* A15 GaMo3, (221) surface: r2SCAN meta-GGA work function Φ 4.17 eV
* NbI2Br2 (space group Immm), temperature: 900, carriers: holes, doping: 19: r2SCAN meta-GGA second-best-axis μp at 900 K computed with AMSET 0.0 cm²/(V s), relative contribution of polar optical phonons to hole scattering in the pure crystal at 900 K 92 %, hole POP scattering rate at 900 K (undoped crystal) 562.1 per ps, μh (p = 10¹⁹ cm⁻³, 900 K, AMSET) 0.0 cm²/(V s), AMSET electrical conductivity at 900 K for a hole concentration of 10¹⁹ cm⁻³ 1 S/cm, p-type PF_max (AMSET, best axis, 900 K) 5.2 μW/(cm K²)
* Pt2TlSe3 (space group P-3m1), temperature: 300, mass of: Tl, mass: 300.0: Boltzmann equation in r²SCAN, with Tl's mass set to 300 average lattice thermal conductivity at room temperature (BTE, r2SCAN) with the atomic mass of one element changed 2.30 W/(m K), maximum directional κL at room temperature from the r2SCAN phonon Boltzmann transport equation with one element's mass modified 3.27 W/(m K), κ_lat along the lowest-conductivity axis (T = 300 K, BTE, r²SCAN, mass of one atomic species changed) 0.37 W/(m K), lattice thermal conductivity anisotropy κ_max/κ_min at room temperature with one element's mass changed (BTE, r2SCAN) 8.94, mean phonon thermal conductivity of the isotopically pure crystal at room temperature from the Boltzmann transport equation in r2SCAN, with the mass of one element altered 2.40 W/(m K), mean phonon Γ/ω at room temperature (r2SCAN BTE, atomic mass of one species altered) 1.58 %
* Sb5Se (space group Imm2): r²SCAN+rVV10 modulus of rigidity (G) 18 GPa, modulus of elasticity 48 GPa
* PbNb2O6 (space group C2/c): r²SCAN+rVV10 modulus of rigidity (G) 57 GPa, modulus of elasticity 146 GPa [expt.: PbNb2O6 (phase not stated): Young's modulus 29 GPa (ceramic, 298 K)]
* Na2CdSiO4 (space group I-42m): TASK theoretical energy difference ΔEg between the smallest direct and fundamental band gaps in TASK 0.74 eV
* CuLaOTe (space group P4/nmm): HSE06 hybrid DFT theoretical min. direct gap 2.17 eV [expt.: band gap 2.31 eV (293 K, optical absorption edge)]
* SnCdSe (space group Cmme): r²SCAN+rVV10 cell volume per atom 25.6 Å3/atom
* RuBiTe (space group P2_1/c): AMSET without the carriers' screening of phonons (r²SCAN's bands fitted to HSE06's, with spin-orbit coupling) AMSET-calculated electron mobility μe at 600 K 54 cm²/(V s), (S²σ)_max (n-type, T = 600 K, AMSET) 39.6 μW/(cm K²), n-type Seebeck coefficient S (10¹⁹ cm⁻³, 600 K, AMSET) -403 μV K⁻¹, zT_max (n-type, 600 K, assumed κ_lat) 1.09, AMSET electron mobility along the second-best axis at 600 K 70 cm²/(V s), intrinsic electron–polar-phonon scattering rate at 600 K 38.3 per ps
* Nb3NaO8 (space group P2_1/c): HSE06 hybrid DFT ε∞ 4.51, lowest zone-centre optical mode frequency 57 cm^-1, highest zone-centre vibrational frequency including the LO shift 941 cm^-1
* anti-CdI2-type Ag2F: r2SCAN meta-GGA λep⟨(ħω)²⟩ 93.5 meV², logarithmic average phonon frequency ω_log in r2SCAN, including any spin-orbit correction 12.9 meV
* SnZnGd (space group P6_3/mmc): DFT (PBEsol) phonon-limited current spin polarization P, maximized over direction 0.00 %, magnitude of the mean phonon-limited current spin polarization 0.00 %
* TiZnAl2 (space group P4/mmm): r2SCAN meta-GGA lowest principal value of ρe-ph at room temperature from the r2SCAN functional 5.96 μΩ-cm, ratio of the largest to the smallest principal resistivity calculated with r2SCAN 1.20, phonon-limited resistivity at 77 K from the Ziman formula (r2SCAN) 0.52 μΩ-cm, temperature coefficient of the phonon-limited resistivity at room temperature in r2SCAN 0.410 % per K, Drude relaxation time at room temperature (r2SCAN) 27.5 fs, r2SCAN plasma frequency 5.15 eV
* BiLa3Se2 (space group P-3m1): phonons alone in r²SCAN, at 300 K electron mean free path λ at room temperature (r2SCAN) 6.3 nm
* Lu2MgS4 (space group Fd-3m): r2SCAN meta-GGA CBM effective mass 0.47 mₑ
* HgAg2SiS4 (space group I-42m), (001) surface: r2SCAN meta-GGA (remark: may be polar) surface energy 1.06 J/m2
* Ga3CuAs2Se2 (space group P-4m2): HSE06 hybrid DFT total magnetic moment per atom 0.00 μB per atom
* chalcopyrite MgGeAs2: r²SCANh (remark: without LO-TO splitting) highest Γ-point phonon frequency 297 cm^-1
* GaHo3Te2 (space group Immm): r²SCAN+rVV10 cell volume per atom 27.3 Å3/atom
* 2H-LiNbSe2 (space group P63/mmc): the Bethe-Salpeter equation (on r²SCAN's bands) S1 exciton binding energy (BSE) 0.075 eV, ΔEST 25.4 meV, lowest bright exciton oscillator strength for optimally polarised light 2.3 per nm³, total oscillator strength per unit volume of the lowest-energy bright exciton 1.51 per nm³, splitting between the lowest singlet and the first non-dark singlet 0.000 meV, splitting between the lowest singlet and the lowest bright exciton 0.000 meV
* Cs2Te2 (space group Pbam): HSE06 hybrid DFT theoretical min. direct gap 1.89 eV, theoretical fundamental gap including spin–orbit effects 1.72 eV
* Be3AuIr2 (space group P4/mmm): r2SCAN meta-GGA bulk elastic modulus 212 GPa
* GaInCu2S4 (space group I-4): strained cells' levels (r²SCAN, without spin-orbit coupling) deformation potential E_def of the valence band 1.6 eV
* GaCuSiSe4 (space group I-4): r2SCAN meta-GGA total magnetic moment per atom 0.00 μB per atom